Computed values

r2SCAN run on Sr2AlGeO6 (Fm-3m) finished: atomic volume = 11.0 Å^3/atom
r2SCAN+D4 run on TiTaBi2 (P4mm, No. 99) finished: elastic shear modulus = 22 GPa, Young modulus = 57 GPa
r2SCAN run on ordered Sn0.5Ge0.5Te (R3m, No. 160), temperature: 300 finished: κ_L,c(300 K) from DFT (r2SCAN) + phonon BTE = 0.93 W/m-K
r2SCAN+D4 run on ZnCN2 (R-3m, No. 166) finished: calculated density = 4.17 g/cm^3, decomposition energy ΔE_d (compound minus competing phases) = 37 meV per atom
r2SCAN run on Sr5CaO6 (C2/m, No. 12) finished: EPC constant λ at an n-type doping level of 0.1 electrons/atom (r2SCAN) = 0.27, logarithmic average phonon frequency ω_log at a doping of 0.1 electrons per atom in r2SCAN = 28.0 meV, superconducting T_c from an anisotropic r2SCAN calculation with 0.1 extra electrons/atom = 0.0 K, r2SCAN superconducting transition temperature at a doping of 0.1 electrons per atom = 0.0 K
r2SCAN run on Mg3Nb2O8 (C2/m), (010) surface finished: surface energy σ = 0.88 J/m2
r2SCAN+rVV10 run on MgBr2 (P-3m1, No. 164), (0001) surface finished: VBM depth below vacuum = 7.73 eV
r2SCAN+rVV10 run on PtTe (R-3m, No. 166) finished: E_form = -0.37 eV/atom
r2SCAN, with independent particles run on WRuB6 (Imm2, No. 44) finished: extinction coefficient κ of the film at a wavelength of 248 nm = 2.37, film RI at 248 nm = 2.31
HSE06+D3 run on InSbSeS2 (P3m1, No. 156) finished: Raman scattering efficiency of the strongest peak above 50 cm⁻¹ (HSE06) = 9290.3 10⁻⁹ per cm and steradian, total Raman dS/dΩ (HSE06, non-LO modes with ω > 50 cm⁻¹) = 40583.2 10⁻⁹ per cm and steradian, HSE06 area fraction of the strongest peak in the Raman spectrum = 23 %, HSE06 maximum zone-center phonon frequency without the non-analytical term correction = 297 1/cm
r2SCAN+rVV10 run on ordered HgAs0.5P1.5 (Pc, No. 7) finished: atomic volume = 23.7 Å^3/atom
r2SCAN+U run on Rh4NbV3O16 (P1, No. 1) finished: calculated density = 6.01 g/cm^3, decomposition energy ΔE_d (compound minus competing phases) = 18 meV per atom
r2SCAN run on CaTi2O4 (Cmcm, No. 63) finished: atomic volume = 10.7 Å^3/atom; vs experimental value: volume 10.87 Å³/atom (diffraction)
PBEsol run on Hf3ZrB4N (Pmmm, No. 47) finished: calculated density = 10.95 g/cm^3, decomposition energy ΔE_d (compound minus competing phases) = 14 meV per atom, Fermi-level density of states = 0.18 per eV per atom
PBEsol, with the gap widened to HSE06's run on litharge (PbO) finished: high-frequency dielectric constant with the band gap corrected to the HSE06 value = 5.9, ε_static (E_g widened to the HSE06 value) = 17.5
HSE06 run on SrCd3O4 (P2/c, No. 13) finished: magnetization M = 0.00 μB per atom
r2SCAN+rVV10 run on CaHf3S6 (R-3, No. 148) finished: magnetization M = 0.00 μB per atom
r2SCANh run on Cu3TaTe4 (P-42m, No. 111) finished: magnetization M = 0.00 μB per atom
HSE06, on the structure from r2SCAN+U run on Cu2Nb4O11 (P21) finished: electronic contribution to the relative permittivity at the HSE06 level = 5.68
r2SCAN+rVV10 run on CuPt-ordered GaAs0.5P0.5 (R3m, No. 160), (01-15) surface (remark: may be polar) finished: surface energy σ = 1.20 J/m2
G₀W₀@r2SCAN run on Rb2LiHgF6 (Fm-3m, No. 225) finished: G0W0/r2SCAN relative band narrowing at E_F = -6 %, occupied band width W_occ (G0W0 starting from r²SCAN) = 3.81 eV, G0W0 quasiparticle weight at the Fermi level (r2SCAN starting point) = 0.33
r2SCAN+rVV10 run on Ag2Te3 (R-3m, No. 166), (11-26) surface finished: surface energy σ = 0.48 J/m2
G0W0 with spin-orbit coupling run on ordered Mg0.25Cd0.75Te (P-43m, No. 215) finished: calculated energy gap = 2.06 eV
r2SCAN+rVV10 run on Pb2PoTe (P4/mmm, No. 123) finished: atomic volume = 35.2 Å^3/atom